Mo₂S₃Te in No. 8, two-dimensional crystal, layer number N = 1 by DFT-LDA => electron effective mass m* 0.50 mₑ
CsRbMg₂Cl₆ in No. 187 by DFT (PBE) => V/N 29 Å³ per atom
CaZrAl₂Pb₂ in No. 107 by DFT (PBEsol) (remark: doubtful) => density of states within about 0.2 eV of the Fermi energy 0.419 states/eV per atom
SnSi₃O₈ in No. 65, N_O (next to 2 Si and 1 Sn), 12.5% N doping by DFT (PBE) => calculated largest gap near EF 2.875 eV, calculated E_LUMO − E_HOMO 0.386 eV
In2Al3P5 in Imm2 by DFT (PBE) (remark: doubtful: it includes the strain energy of another functional's geometry) => ΔHf -0.5 eV atom⁻¹
TiWO5 in Pmn21, (100) surface, 7.6 Å film by HSEsol => E_vac − E_VBM 8.1 eV
SnSiS₂Se₂ in No. 6, neutral Seᵢ, 24-atom supercell, referenced to the pure elements by LAK (remark: doubtful: it includes the strain energy of another functional's geometry) => E_f 1.9 eV
In₆Al in No. 12, neutral V_Al, 35-atom host supercell, Al-rich regime by PET-OMAD-S (machine-learned potential) => E_f -0.1 eV
Cd₂Hg₆SSeTe₆ in No. 6 by r2SCAN meta-GGA => ΔHf -0.3 eV atom⁻¹
Tl2O in R-3m, sheet, 1 layer by r2SCAN+rVV10 => E_vac − E_CBM 3.9 eV
TaVTi2O8 in Immm by DFT (PBE) => average distance between V and its 6 nearest neighbours 2.004 angstrom
CoAg in No. 166, (10-10) face, slab thickness = 5.4 Å by PET-OMat-S (machine-learned potential) => γ_surf 1.1 J m-2
CuPt-ordered Ga₂PAs, (11-20) face, slab thickness = 4.0 Å by PET-OMat-S (machine-learned potential) => γ_surf 0.5 J m-2
Ga₄AsSb₃ in No. 8, (010) face, slab thickness = 6.4 Å by SevenNet-0 (machine-learned potential) => γ_surf 0.4 J m-2
tetragonal BaFe₂As₂ in No. 139, neutral V_Ba, 25-atom supercell by r2SCAN meta-GGA (remark: doubtful) => density of states within about 0.4 eV of the Fermi energy 0.812 states/eV per atom
CuInO2 in R3m by DFT (PBE) => V/N 14 Å³ per atom [measured: CuInO2 (R-3m): volume 13.60 Å³/atom (diffraction)]
MnNiTi₂O₆ in No. 146, Cu_Ni, 1-in-4 replacement by DFT (PBE) => calculated largest gap near EF 0.346 eV, calculated E_LUMO − E_HOMO 0.000 eV
MoN in P63/mmc, W substituting for Mo (site 1 of 2), 6.25% W by DFT (PBEsol) => a-axis length 2.832 angstrom, c lattice constant 11.31 angstrom, mean distance between the dopant and its 6 nearest neighbours 2.117 angstrom, ΔV/V (per-atom volumes) 0.114 %
Sb₂Te₃ in No. 71, (100) face, slab thickness = 4.3 Å by DFT (PBEsol) => WF 4.2 eV [measured: Sb2Te3 (R-3m): work function 4.45 eV (bulk material)]
ScInAlGaO₆ in No. 146 by MACE-MPA-0 (machine-learned potential) => θD from elastic constants 582.1 K
In₂GaAs₃ in No. 156, (11-20) face, slab thickness = 8.5 Å by r2SCAN meta-GGA => E_vac − E_CBM 3.9 eV
Co₄AgPd₃ in No. 166 by DFT (PBEsol) => ΔHf 0.2 eV atom⁻¹
BaPt₅ in No. 191, La_Ba, 25% La doping, -1.5% biaxial strain in the (0001) plane by DFT (PBE) => a-axis length 5.520 angstrom, c lattice constant 4.403 angstrom, mean distance between the dopant and its 18 nearest neighbours 3.389 angstrom, ΔV/V (per-atom volumes) -0.078 %
W₂Mo in No. 67, (110) face, slab thickness = 3.8 Å by DFT-LDA => γ_surf 3.6 J m-2
Al₂NP in No. 160 by DFT (PBE) => ΔHf -0.7 eV atom⁻¹
PdNi in No. 166, (11-20) face, slab thickness = 8.1 Å by DFT (PBE) => γ_surf 1.7 J m-2
α-WB in I41/amd, (110) surface, 5.5 Å film by r2SCAN meta-GGA => γ_surf 2.6 J m-2
SnSi₃Ge₂N₈ in No. 6 by r2SCAN meta-GGA => V/N 12 Å³ per atom
BiAs₇ in No. 160 by DFT (PBEsol) => ΔH_mix from the R-3m end members Bi and As 46.26 meV per atom
CsRb₃H₄ in No. 221, neutral Hᵢ, 32-atom supercell by PBE0@PBE => calculated largest gap near EF 2.276 eV, calculated E_LUMO − E_HOMO 1.291 eV, net spin magnetisation per cell 1.001 Bohr magnetons, largest single-site spin moment (m_max) 0.029 Bohr magnetons
AlPS4 in I-4, neutral S vacancy, 30-atom cell by HSE06@PBE => calculated largest gap near EF 3.444 eV, calculated E_LUMO − E_HOMO 3.444 eV
CsK₂RbI₂Br₂ in No. 119 by DFT (PBE) => density 3.079 g/cm^3, average nearest-neighbor distance ⟨dNN⟩ 3.498 angstrom, a-axis length 7.316 angstrom, c lattice constant 14.31 angstrom, average distance between Rb and its 6 nearest neighbours 3.664 angstrom, average distance between K and its 6 nearest neighbours 3.588 angstrom